First-principles data

With LDA, we obtain for tetragonal Zr2PdAu in P4/mmm a computed band gap of 0.00 eV. Calculations on monoclinic BiSbSeTe2 in P2/m with HSE06+D3(BJ) yield a computed band gap of 0.20 eV. With GGA-PBEsol, we obtain for tetragonal TaNbZnNi in P4mm a computed band gap of 0.00 eV. With r²SCAN, we obtain for hexagonal YGaAlN3 in P6_3mc a computed band gap of 2.43 eV. With HSE, we obtain for tetragonal CdZn3S4 in P-4m2 a computed band gap of 2.83 eV. Experimentally, Cd0.25Zn0.75S (alloy, P63mc) has a band gap of 3.2 eV (film, optical absorption). With PBEsol+DMFT, we obtain for tetragonal ScHfNi in P4/nmm a computed band gap of 0.00 eV. With sX-LDA, we obtain for rhombohedral BeZn4S3Te2 in R3m a computed band gap of 1.10 eV. Calculations on rhombohedral CdPbTe2 in R3m with r²SCAN+rVV10 yield a computed band gap of 0.88 eV. With HSE, we obtain for MgBe5S2Te4 in P3m1 (+1.5% uniaxial strain along [0001]) a computed band gap of 1.36 eV. With HSEsol+SOC, we obtain for trigonal Ca2Au2PSb in P3m1 (pressure: 4 GPa) a computed band gap of 0.00 eV. With HSE, we obtain for TiGeO4 in I41/a a computed band gap of 4.31 eV. With HSE, we obtain for RbLi2F3 in Immm a computed band gap of 9.44 eV. Calculations on rhombohedral Sb4Se3 in R-3m (pressure: 3 GPa) with LDA yield a computed band gap of 0.00 eV. Calculations on hexagonal CrAl5 in P6_322 (fixed MoAl5 cell) with r²SCAN yield a computed band gap of 0.00 eV. With GGA-PBEsol, we obtain for tetragonal Zr4AgAl3 in I4/mmm a computed band gap of 0.00 eV. With LAK, we obtain for cubic Y6SnSiC2 in Fm-3m a computed band gap of 0.00 eV. With HSE, we obtain for monoclinic ZrNbSi2O7 in C2 (fixed ZrVSi2O7 cell) (remark: doubtful: a missing or small moment may come from starting with too little spin, or none) a computed band gap of 0.00 eV. With vdW-DF2, we obtain for ScMoFe4 in F-43m (remark: doubtful) a computed band gap of 0.00 eV. Calculations on Ag2Se in P-3m1 with r²SCAN yield a computed band gap of 0.00 eV. In the lab, Ag2Se (P212121) shows a band gap of 0.2 eV (polycrystal). With HSE, we obtain for orthorhombic Cs3Au2I in Immm (uniaxial strain ε = -2% along [001]) a computed band gap of 3.27 eV. Calculations on cubic MgAu3B in Pm-3m with BLYP yield a computed band gap of 0.00 eV. Calculations on NaHfZrN3 in C2/m with optB88-vdW yield a computed band gap of 1.91 eV. With HSE, we obtain for rhombohedral MgCdZn2Te4 in R3m a computed band gap of 1.99 eV. Calculations on Ta2NbIr in Fm-3m with rVV10 yield a computed band gap of 0.00 eV. Calculations on La3Y3Zn3AlGa2 in Imm2 with HISS+SOC yield a computed band gap of 0.00 eV. Calculations on beta-BeO with sX-LDA yield a computed band gap of 8.88 eV. In experiments on BeO (wurtzite, P63mc), the band gap is 10.6 eV. Calculations on gamma-Nb4N3 in I4/mmm with HSE yield a computed band gap of 0.00 eV. In the lab, Nb4N3 (tetragonal, I4/mmm) shows a band gap of 0 eV (a metal, no gap). With HISS, we obtain for rhombohedral Sn3NO4F3 in R3 (pressure: 2.5 GPa) a computed band gap of 2.79 eV. With HISS, we obtain for monoclinic Hg2As3P in Pc a computed band gap of 1.45 eV. With TM, we obtain for cubic Rb2AsAgCl6 in Fm-3m a computed band gap of 1.22 eV. Calculations on rhombohedral ZrMo4 in R-3m with GGA-PBEsol yield a computed band gap of 0.00 eV. With HSE, we obtain for IrBiS in Pca21 (on the lattice of IrSbS) a computed band gap of 1.20 eV.